DFT results

Experiment gives bulk PbSe (cubic, Fm-3m) a band gap of 0.27 eV (300 K). The (001) surface of rock-salt PbSe (Fm-3m) (15.4 Å film) was studied in SCAN, where its calculated band gap equals 0.9 eV.
a CuAgF4(001) slab (P21/c, #14) (5.7 Å thick film) was studied in LDA (remark: doubtful: the gap is so narrow that the bands may be crossed or inverted), where its calculated band gap equals 0.1 eV.
Li4GeO4 (Cmcm, #63) was studied in HSE06, where its calculated band gap equals 6.1 eV.
AlSc2Y2PN4 (Imm2, #44) was studied in SCAN, where its calculated band gap equals 0.3 eV.
RuMoN2 (P63/mmc, #194) was studied in PBE, where its calculated band gap equals 0.0 eV.
In the lab, HfSiO4 (amorphous) shows a band gap of 6.0 eV. HfSiO4 (I41/amd) was studied in PBEsol, where its calculated band gap equals 5.5 eV.
Within r2SCAN, YScAl4N6 (Pm) is found to have a calculated band gap of 1.8 eV.
When bulk Co (A1, Fm-3m) is measured, the band gap is 0 eV (metallic, no gap). Within PW91, a fcc Co(111) slab (12.0 Å thick film) is found to have a calculated band gap of 0.0 eV.
an AgBaAs(11-20) slab (P63/mmc, #194) (11.4 Å thick film) was studied in PBEsol (remark: doubtful: the gap is so narrow that the bands may be crossed or inverted), where its calculated band gap equals 0.1 eV.
Within LDA, a 2D sheet of AlOCl (Pmmn, #59) (N = 2 layers) is found to have a calculated band gap of 5.9 eV.
Measurements on MoSSe (P3m1) find an optical gap of 1.78 eV (film, 1 layer, 0 K, photoluminescence of the neutral exciton). A 2D sheet of 3R-MoSSe (R3m, #160) (N = 2 layers) was studied in HSEsol, where its calculated band gap equals 1.4 eV.
Within r2SCAN, a 2D sheet of TiZrSe2Te2 (Pm, #6) (N = 2 layers) is found to have a calculated band gap of 0.0 eV.
The (010) surface of AgTlSe (Pnma) (7.0 Å film) was studied in HSE06@PBE, where its calculated band gap equals 1.7 eV.
In the lab, SnS2 (P-3m1) shows a band gap of 2.27 eV (monolayer). A sheet of 2H-SnS2 (P-3m1) (4 layers) was studied in HSE06@PBE, where its calculated band gap equals 2.2 eV.
In the lab, bulk HfN (Fm-3m) shows a band gap of 0 eV (a metal, no gap). Within PBE, the (001) surface of rock-salt HfN (Fm-3m) (18.2 Å film) is found to have a calculated band gap of 0.0 eV.
a BiBaO2Br(100) slab (I4mm, #107) (4.1 Å thick film) was studied in PBE, where its calculated band gap equals 2.8 eV.
Within PBEsol, a 2D sheet of Ga2In4Se3S3 is found to have a calculated band gap of 1.8 eV.
The (010) surface of In5NP3As (Imm2) (4.1 Å film) was studied in r2SCAN, where its calculated band gap equals 0.7 eV.
Within RPBE, the (100) surface of TiNiSi2 (Pmn21) (9.5 Å film) is found to have a calculated band gap of 0.0 eV.
W3NbSe2S2Te4 (Pm, #6) was studied in r2SCAN+rVV10, where its calculated band gap equals 0.0 eV.
an ordered Cd0.5Zn0.5O(11-20) slab (R3m, #160) (5.0 Å thick film) was studied in PBE+D3(BJ), where its calculated band gap equals 1.2 eV.
Within LDA, an ordered Ga0.5Sc0.5N(11-20) slab (R3m, #160) (8.3 Å thick film) is found to have a calculated band gap of 1.6 eV.
a Ni3Fe2Mn(110) slab (Pmmm, #47) (4.0 Å thick film) was studied in r2SCAN, where its calculated band gap equals 0.0 eV.
B3N2P (P3m1, #156) was studied in r2SCAN, where its calculated band gap equals 0.0 eV.